{"compound": "GeTiCSn", "space_group": "No. 25", "system": "-1% isotropic strain within the (001) plane", "method": "PBE", "a-axis length [Å]": 3.424, "lattice constant b [Å]": 3.453, "unit-cell edge length c [Å]": 6.589, "mass density [g/cm^3]": 5.355, "mean nearest-neighbor separation [Å]": 2.220, "shortest bond length from C to its first coordination sphere [Å]": 2.018}
{"compound": "ordered FeGe0.5Si0.5", "space_group": "No. 4", "system": "at 4.5 GPa", "method": "PBE", "a-axis length [Å]": 4.531, "lattice constant b [Å]": 4.530, "unit-cell edge length c [Å]": 4.538, "mass density [g/cm^3]": 7.574, "mean nearest-neighbor separation [Å]": 2.314, "shortest bond length from Fe to its first coordination sphere [Å]": 2.289}
{"compound": "TiSe2", "system": "sheet", "method": "PBEsol", "a-axis length [Å]": 3.460, "mean nearest-neighbor separation [Å]": 2.535, "thickness between the outermost atoms [Å]": 3.119}
{"compound": "LaY3Mn4O12", "space_group": "No. 111", "method": "PBE+U", "a-axis length [Å]": 5.477, "unit-cell edge length c [Å]": 7.821}
{"compound": "SmO", "space_group": "Fm-3m", "system": "at 6 GPa", "method": "PBE", "a-axis length [Å]": 4.950, "mass density [g/cm^3]": 9.111, "mean nearest-neighbor separation [Å]": 2.475, "shortest bond length from Sm to its first coordination sphere [Å]": 2.475, "maximum first-shell bond length around samarium [Å]": 2.475, "(V − V0)/V0 [%]": -5.032, "measured": "SmO (rock salt, Fm-3m): a = 4.943 Å (phase prepared at high pressure)"}
{"compound": "Zn3TlCrO6", "space_group": "No. 160", "method": "PBE+U", "a-axis length [Å]": 3.385, "unit-cell edge length c [Å]": 42.52}
{"compound": "B20 CoSi", "space_group": "No. 198", "method": "PBE", "a-axis length [Å]": 4.431, "mass density [g/cm^3]": 6.645, "mean nearest-neighbor separation [Å]": 2.316, "measured": "a = 4.444 Å (cubic), density 6.571 g/cm³ (FeSi type, X-ray)"}
{"compound": "Zr4CN3", "space_group": "No. 166", "system": "+2.4% isotropic strain within the (0001) plane", "method": "PBEsol", "a-axis length [Å]": 3.321, "unit-cell edge length c [Å]": 31.23, "mass density [g/cm^3]": 6.997, "mean nearest-neighbor separation [Å]": 2.309, "shortest bond length from N to its first coordination sphere [Å]": 2.304, "maximum first-shell bond length around nitrogen [Å]": 2.342}
{"compound": "Mn3Ge", "space_group": "No. 194", "method": "PBEsol", "a-axis length [Å]": 5.086, "unit-cell edge length c [Å]": 4.106, "mass density [g/cm^3]": 8.572, "mean nearest-neighbor separation [Å]": 2.478, "minimum nearest-neighbour distance for Mn [Å]": 2.456, "measured": "a = 5.36, c = 4.32 Å (hexagonal DO19)"}
{"compound": "MoAg", "space_group": "Cmmm", "method": "PBEsol", "a-axis length [Å]": 3.403, "lattice constant b [Å]": 4.014, "unit-cell edge length c [Å]": 4.611, "mass density [g/cm^3]": 10.75, "mean nearest-neighbor separation [Å]": 2.631, "shortest bond length from Mo to its first coordination sphere [Å]": 2.631}
{"compound": "sidorenkite (Na3MnCPO7)", "system": "uniaxially strained by -2% along [001]", "method": "PBEsol", "a-axis length [Å]": 5.189, "lattice constant b [Å]": 6.762, "unit-cell edge length c [Å]": 8.792, "mass density [g/cm^3]": 3.002, "mean nearest-neighbor separation [Å]": 1.683, "shortest bond length from P to its first coordination sphere [Å]": 1.546, "measured": "Na3MnCPO7 (P21/m): a = 8.99, b = 6.74, c = 5.16 Å (synchrotron powder XRD, on the paper's own axes); unstrained Na3MnCPO7 (sidorenkite, P21/m): density 2.98 g/cm³ (single crystal, calculated from X-ray cell)"}
{"compound": "ordered Cd0.4Hg0.6Se0.4Te0.6", "space_group": "No. 44", "system": "-1.5% isotropic strain within the (001) plane", "method": "PBEsol", "a-axis length [Å]": 4.441, "lattice constant b [Å]": 4.442, "unit-cell edge length c [Å]": 32.23, "mass density [g/cm^3]": 7.144, "mean nearest-neighbor separation [Å]": 2.718, "shortest bond length from Se to its first coordination sphere [Å]": 2.657}